Calculated properties

compound; symmetry; case; theory; remark; result; experimental value
Zr₄Mo₃; C2/m; -; EAM (force field); -; volume 19 Å³ per atom; -
Ti₃Cu₂In₃; P6̄2m; +1.6% biaxial strain in the (0001) plane; PBEsol; -; "density of states within about 0.2 eV of the Fermi level 0.852 states/eV per atom; largest spin moment on one atom 0.000 μB; energy relative to the unstrained cell 4.067 meV/atom; mean in-plane stress, positive in tension 2.590 GPa"; -
LaIn₂O₄; Cmcm; -; r2SCAN; -; elastic Debye temperature 348.1 K; -
ruthenium tetroxide (RuO₄); C2/c; -3% biaxial strain in the (100) plane, other dimensions held; rev-vdW-DF2; -; computed band gap 2.2 eV; -
Os₃Ge; P6₃/mmc; -; PBEsol; -; volume 14 Å³ per atom; -
Mn₂TiS₄; Cm; -; PET-OMat-S (machine-learned potential); -; lowest optical phonon at the zone centre (negative if imaginary) 134.2 cm⁻¹; -
PdCu4Mg3Zn; Fmm2; -; r²SCAN+SOC; -; density of states within about 0.2 eV of the Fermi level 0.302 states/eV per atom; -
Bi3SbSe2Te4; Pm; -1% biaxial strain in the (010) plane; HSE06+D3; -; longest distance from Se to its first shell of neighbours 3.088 Å; -
C₂N₂Te₃; Pnma; +3.6% biaxial strain in the (100) plane, other dimensions held; r²SCAN+D3(BJ); -; "energy relative to the unstrained cell 4.975 meV/atom; mean in-plane stress, positive in tension 0.761 GPa"; -
molybdenum hexafluoride (MoF₆); P3̄1m; at 1.5 GPa; HSE06+D3; -; computed band gap 6.0 eV; -
Cu₅In₄; I4/mmm; -; r2SCAN; -; "density 8.613 g/cm³; mean distance to the nearest neighbour 2.622 Å; lattice constant a 8.598 Å; lattice constant c 4.053 Å; mean distance from the In site to its 12 nearest neighbours 2.952 Å"; -
Sc2S2Se; Immm; -; PBEsol; -; "transverse speed of sound in a polycrystal 3.213 km/s; elastic Debye temperature 378.7 K"; -
α-quartz germanium dioxide; P3₁21; -3% uniaxial strain along [0001]; DD-r²SCANH; -; computed smallest direct gap 7.562 eV; unstrained GeO2 (hexagonal, quartz type, P3121): band gap 6.6 eV
Sb4TeSe3I4; P3m1; -; LDA; without LO-TO splitting; highest zone-center phonon 197 cm⁻¹; -
carbon diselenide (CSe₂); P4₂/mnm; -; rVV10; doubtful; hole mass (harmonic mean over directions) 0.943 m_e; -
SmB₅C; P4mm; -; PBEsol+SOC; -; "density of states within about 0.2 eV of the Fermi level 1.159 states/eV per atom; largest spin moment on one atom 5.455 μB; largest orbital moment on one atom, in size 1.689 μB"; -
FePtCuNi2; Cm; R3m order with 20% unlike pairs; PBEsol; -; volume 12 Å³ per atom; -
AuNbN₂; R3̄m; -; HSE06; -; computed band gap 0.7 eV; -
AgZnGa₂; Cmcm; -; HSE06; -; volume 18 Å³ per atom; -
PbSnSTe; P2/m; -; HSE03; -; computed band gap 0.0 eV; -
PdPbS₂Te; C2/m; -; r²SCAN+rVV10; -; volume 28 Å³ per atom; -
BaSrCo₂O₆; P4/mmm; started as P4/m; revTPSS; -; "density of states within about 0.2 eV of the Fermi level 0.717 states/eV per atom; spin polarisation near the Fermi level -74.35 %; largest spin moment on one atom 1.997 μB"; -
GaIn₄AsP₄; R3m; -; rMS-RPBEl; -; electron effective mass 0.06 electron masses; -
MgHg₅Se₆; R32; -; PBEsol; -; formation energy -0.3 eV per atom; -
Co₂WGe₂; I4/mmm; -; PBEsol; -; "density 11.21 g/cm³; mean distance to the nearest neighbour 2.368 Å; lattice constant a 3.591 Å; lattice constant c 10.27 Å; mean distance from the Ge site to its 5 nearest neighbours 2.286 Å"; -
Sc₂Ni₂Zn; Immm; -; SOGGA; -; volume 15 Å³ per atom; -
cadmium oxide (CdO); Fm3̄m; +2% biaxial strain in the (001) plane, other dimensions held; HSE06; doubtful; computed smallest direct gap 1.899 eV; unstrained CdO (Fm-3m): smallest direct gap 2.2 eV
CaMgZn₂Se₄; P1; -; HSE06; -; formation energy -1.2 eV per atom; -
PbSiO3; Pm-3m; -; r2SCAN; -; volume 10 Å³ per atom; PbSiO3 (P2/c): volume 14.79 Å³/atom (diffraction)
RuNi₆Cu; P4/mmm; -; r²SCAN+rVV10; -; volume 11 Å³ per atom; -
palladium monotelluride (PdTe); F4̄3m; -; r2SCAN; -; "density 7.216 g/cm³; mean distance to the nearest neighbour 2.596 Å; lattice constant a 5.995 Å; shortest distance from Pd to another atom 2.596 Å"; PdTe (kotulskite, nickeline type, P63/mmc): density 9.18 g/cm³
CsRbCaFeH6; P3m1; -; HSE06; -; volume 19 Å³ per atom; -